Compound & Symmetry & Case & Method & Remark & Calculated bandgap energy [eV] & observed \\
\hline
ZrSnSe$_4$ & - & two-dimensional (2D) nanosheet, +1.6% biaxial strain in its plane & LDA & - & 0.00 & - \\
tetragonal Cs2PtCl4 (cesium tetrachloroplatinate) & P4/mmm & - & r2SCAN & - & 2.35 & - \\
Pb2FeNbO6 & Pmm2 & spins ferromagnetic & B3LYP & doubtful: the run may have ended in a false, metastable or unconverged electronic or spin state & 0.00 & PbFe0.5Nb0.5O3 (perovskite, Cm): band gap 2.67 eV (ceramic) \\
Ru$_2$CoNiSi$_8$ & C2/m, No. 12 & +1% biaxial strain in the (001) plane & PBE & - & 0.00 & - \\
LiScMn$_2$O$_4$ & Pmmm, No. 47 & - & HSE06 & - & 0.00 & - \\
tetragonal perovskite BTO & - & at 2 GPa & PBEsol+U & doubtful & 2.05 & BaTiO3 (perovskite, P4mm) at ambient pressure: band gap 3.3 eV (approximate) \\
thortveitite-type manganese pyrovanadate & - & - & PBE0 & - & 1.96 & band gap 1.75 eV (beta, monoclinic thortveitite-like, powder, UV-vis diffuse reflectance) \\
defect chalcopyrite mercury thiogallate & I$\bar{4}$, No. 82 & - & HSE06@PBE & - & 2.63 & band gap 2.84 eV \\
Si$_3$H & P$\bar{3}$m1, No. 164 & -1% biaxial strain in the (0001) plane & PBEsol0 & - & 2.21 & - \\
HgAu2N & P4/mmm & - & r2SCAN & - & 0.00 & - \\
YAlO$_3$ (yttrium orthoaluminate) & R$\bar{3}$c, No. 167 & - & HSE06@PBE & - & 6.98 & - \\
CuPt-ordered Ga2PAs & R3m & +2% biaxial strain in the (0001) plane, other dimensions held & PBEsol & - & 0.67 & unstrained Ga2PAs (alloy, F-43m): band gap 2.0 eV (300 K) \\
MnCoNi$_2$B$_2$ & Fmm2, No. 42 & - & rVV10 & - & 0.00 & - \\
ordered Ge$_{0.4}$Si$_{0.6}$ & Imm2, No. 44 & +1% uniaxial strain along [001] & PBEsol & - & 0.34 & - \\
Tl$_2$Cu$_2$SnS$_4$ & Ibam, No. 72 & +2.4% biaxial strain in the (100) plane & PBEsol & - & 0.00 & unstrained Tl2Cu2SnS4 (Ibam): band gap 1.4 eV (powder) \\
K4Cl3Br & Pmmm & +1.2% biaxial strain in the (010) plane & WC & - & 4.70 & - \\
AuIn & P3m1, No. 156 & -2% biaxial strain in the (0001) plane & PBE+D3 & - & 0.00 & unstrained AuIn (phase not stated): band gap 0 eV (a metal, no gap) \\
WRu$_4$Ir & Amm2, No. 38 & - & WC & - & 0.00 & - \\
PbSnSe$_3$ & - & two-dimensional (2D) nanosheet & PBE & - & 0.00 & - \\
TaNbO$_5$ & Pm, No. 6 & -2% uniaxial strain along [001] & LDA & doubtful & 2.09 & - \\
MgGeN$_2$ (magnesium germanium nitride) & R$\bar{3}$m, No. 166 & - & PBE0@PBE & - & 4.08 & MgGeN2 (Pna21): band gap 4.28 eV (film, optical transmittance) \\
NaTlZn2F6 & Pmm2 & at 7.5 GPa & PBEsol & - & 3.83 & - \\
ZrSiC$_2$ & P6$_3$mc, No. 186 & - & HSE03 & - & 1.14 & - \\
α-quartz GeO2 & P3121 & - & LDA & - & 3.53 & band gap 6.6 eV (hexagonal, quartz type) \\